Computed values

Within r2SCAN, silver metaantimonate (AgSbO3) in No. 51 is found to have a V/N of 13.1 A^3/atom. In experiments on AgSbO3 (Fd-3m), the volume is 13.44 Å³/atom (298 K, diffraction).
AlZn2Ni4Ge in No. 166 was studied in r2SCAN, where its V/N equals 11.7 A^3/atom.
Within r²SCAN+U, Mo16NiMg7O32 in No. 35 is found to have a V/N of 12.1 A^3/atom.
Mg2Rb2SbAs in No. 99 was studied in r2SCAN, where its V/N equals 31.4 A^3/atom.